Computed values

CuGeTi [Pnma] by DFT-PBEsol → density of states within about 0.4 eV of the Fermi level 0.626 states/eV per atom
CHf2N3Ta2 [P-3m1], vanadium-on-Ta substitution, 1 in 8 by PBEsol+DMFT → largest lasting moment of a d shell in the paramagnet 0.324 μB, largest instantaneous moment of a d shell 1.767 μB
MnPt2Se6 [C2/m], sheet, 2 layers by DFT (LDA) → magnetic moment 0.33 μB/atom
FeAl (iron monoaluminide) [Imma] by DFT-PBEsol → volume 12.2 Å³/atom [experiment: FeAl (Pm-3m): volume 12.32 Å³/atom (diffraction)]
MgPd2Pt5 (1 0 0) surface [I4/mmm], 3.9 Å film by DFT-r2SCAN → mean distance to the nearest neighbour 2.658 Å, distance between the film's outermost nuclei 2.769 Å, shortest distance between two atoms 2.630 Å
Ti2WMn3 [P4/mmm] by SevenNet-l3i5 (machine-learned potential) → bulk modulus 253 GPa
BiCsF6Hg (11-20) surface [P312], 6.2 Å film by HSE12+SOC → calculated band gap 6.09 eV
AlCsH2 (1 0 0) surface [Cmcm], 11.9 Å film by PET-OMat-S+D3(BJ) (machine-learned potential) → surface energy 0.37 J/m2
ordered In0.25Ga0.75P0.25As0.75 [P1], Sb_As (next to 2 Ga and 2 In), 1 in 12 by MS1 (remark: doubtful: it includes the strain energy of another functional's geometry) → substitution energy 0.81 eV
ordered AlP0.4Sb0.6 (1 0 0) surface [I-4m2], 8.3 Å film by DFT-HSE06 (remark: doubtful: it includes the strain energy of another functional's geometry) → surface energy 0.66 J/m2
Ca2Cu3, thin (10-10)-oriented layer, about 11 Å thick, with Eu for the outermost Ca by HISS (remark: doubtful) → density of states within about 0.2 eV of the Fermi level 0.442 states/eV per atom
Ti3N [R-3c] by PET-MAD-S 1.6 (machine-learned potential) → bulk modulus 167 GPa
Ge11Sn [Pmm2], neutral Sn_Ge (site 5 of 7), 24-atom cell by mBEEF → density of states within about 0.4 eV of the Fermi level 0.027 states/eV per atom
Sn3O4 (tritin tetroxide) [P21/c], Au_Sn (3-fold site), 1 in 12 by DFT-r2SCAN (remark: doubtful: it includes the strain energy of another functional's geometry) → substitution energy 4.27 eV
Ca2Pd3 [P4/mbm] by r²SCAN+SOC (remark: doubtful) → density of states within about 0.2 eV of the Fermi level 0.321 states/eV per atom
Ca2PdPt3Si4 [C222], neutral Pt_i, 30-atom cell by DFT-HSE06 → density of states within about 0.4 eV of the Fermi level 0.327 states/eV per atom
O4Sr2Tc (0 0 1) surface [I4/mmm], 12.8 Å film by DFT (LDA) (remark: doubtful: it includes the strain energy of another functional's geometry) → surface energy 0.95 J/m2
Br6CsIn2Y [R3], neutral In_i, 30-atom cell by DFT-PBEsol → calculated widest gap near the Fermi level 2.220 eV, calculated gap between filled and empty levels 0.000 eV
CaZn3Ge2 [C2/m] by DFT-PBEsol → bulk modulus 63 GPa
In6Al2As7Sb [P3m1], Ge substituting for As (site 4 of 7), 14.3% Ge by SCAN (remark: doubtful) → net spin moment of the cell 0.311 μB, largest spin moment on one atom 0.079 μB
InPd4Sc2Zn [R-3m], Sn_In, 1 in 4 by DFT-r2SCAN → density of states within about 0.4 eV of the Fermi level 0.484 states/eV per atom
F3O3Rb3W [R3], P_O, 1 in 9 by DFT-PBEsol → net spin moment of the cell 1 μB, largest spin moment on one atom 0.454 μB
Y6ZnGeN8 [P-42m], neutral Ge interstitial, 32-atom cell, from the pure elements by DFT-PBEsol → formation energy -0.46 eV
Ge4NiPt3Si4 [P4/mmm] by DFT-HSE06 → density of states within about 0.4 eV of the Fermi level 0.278 states/eV per atom
Mg2Rh9Zn [P4/mmm], Cu_Rh (site 1 of 4), 1 in 36 by r²SCAN+D3(BJ) → density of states within about 0.4 eV of the Fermi level 1.007 states/eV per atom
Ta5W [Cmmm], neutral W vacancy, 24-atom cell, Ta-rich by DFT-r2SCAN → formation energy 3.27 eV
As4CaY2Zr [P2/m] by DFT-r2SCAN → lattice constant a 6.996 Å, lattice constant b 4.057 Å, lattice constant c 7.073 Å
AlIr2Mo12Pt [Pmm2], neutral Ir_Mo (next to 4 Ir and 10 Mo), 32-atom cell by DFT-r2SCAN → mean outward shift of the defect site's first shell of neighbours -0.020 Å, largest shift of a host atom 0.121 Å
Ni6Co2Cu3Al [Immm] by MACE-MPA-0 (machine-learned potential) → transverse speed of sound in a polycrystal 3.013 km/s, elastic Debye temperature 446.5 K
O3V [C2/m], N_O (site 4 of 6), 1 in 24 by rVV10 (remark: doubtful) → net spin moment of the cell 3 μB
Cl6MnRh [C2], 2D form, 1 layer by GW (G0W0 from r²SCAN) → calculated band gap 2.57 eV
Cr2Mo [P63/mmc] by DFT-PBEsol → calculated band gap 0.00 eV